Simulation summary

Rb3PtO4 (I4/mmm), (112) surface by r²SCAN → surface energy σ 0.35 J m⁻²
Nb4NiSi (P4/mcc), (201) surface, no spin by r²SCAN → work function 3.91 eV
Ba3In2O6 (I4/mmm) by TASK → theoretical bandgap 2.21 eV [experiment: band gap = 2.8 eV (tetragonal, powder)]
rutile-type VF2 by r2SCAN with the gap of HSE06, with independent particles → Im(ñ) of the film at 365 nm 0.00, film refractive index at 365 nm 1.64